DFT results

r²SCAN run on Pd₄Ga (#43) finished: mean atomic volume = 14.9 Å³/atom
r²SCAN run on YCuIn (#189) finished: mean atomic volume = 20.9 Å³/atom
r²SCAN run on Ba₃Cu₂HgO₆ (#123) finished: mean atomic volume = 17.2 Å³/atom
r²SCAN+rVV10 run on KMgAlCl₆ (#163) finished: mean atomic volume = 25.6 Å³/atom
r²SCAN+U+rVV10 run on LiMn5I12 (C2/m) finished: mean atomic volume = 33.5 Å³/atom
r²SCAN+rVV10 run on C₁₆H₁₄Br₂N₂ (#14) finished: mean atomic volume = 10.4 Å³/atom
r²SCAN+rVV10 run on Bi₂IrS₄Br (#12) finished: mean atomic volume = 24.1 Å³/atom
r²SCAN run on La₅Ir₄Sn₁₀ (#127) finished: mean atomic volume = 25.0 Å³/atom
r²SCAN run on Ba₈EuB₆N₁₂ (#221) finished: mean atomic volume = 18.6 Å³/atom
r²SCAN run on ZrAu₅Zn₄ (#123) finished: mean atomic volume = 16.4 Å³/atom
r²SCAN run on Y₈NiZn₂ (#12) finished: mean atomic volume = 26.6 Å³/atom
r²SCAN+rVV10 run on Rb₃Y₃PuSe₈ (#166) finished: mean atomic volume = 32.1 Å³/atom
r²SCAN+rVV10 run on AuSnGeAs (#160) finished: mean atomic volume = 25.2 Å³/atom
r²SCAN run on ScCoZn (Pnma) finished: mean atomic volume = 15.4 Å³/atom
r²SCAN run on Au6Sn2Sb (C2/m) finished: mean atomic volume = 20.6 Å³/atom
r²SCAN run on Eu₆PoO₁₂ (#148) finished: mean atomic volume = 14.7 Å³/atom
r²SCAN run on Y₂O₂(SO₄) (#121) finished: mean atomic volume = 12.7 Å³/atom
r²SCAN run on Zr₆PdBi₂ (#189) finished: mean atomic volume = 22.8 Å³/atom
r²SCAN run on TmBi2O4I (P4/mmm) finished: mean atomic volume = 18.2 Å³/atom; vs measured: volume 18.01 Å³/atom (diffraction)
r²SCAN run on Li₄PdCrO₆ (#5) finished: mean atomic volume = 8.7 Å³/atom
r²SCAN run on Sr3Ca2Rh2 (C2/m) finished: mean atomic volume = 32.3 Å³/atom
r²SCAN+rVV10 run on CdC10N2H8I2 (Cmmm) finished: mean atomic volume = 13.8 Å³/atom; vs measured: volume 13.98 Å³/atom (270 K, diffraction)
r²SCAN+rVV10 run on Ge₃As₂P (#12) finished: mean atomic volume = 22.9 Å³/atom
r²SCAN run on Nb₅P₄ (#87) finished: mean atomic volume = 17.9 Å³/atom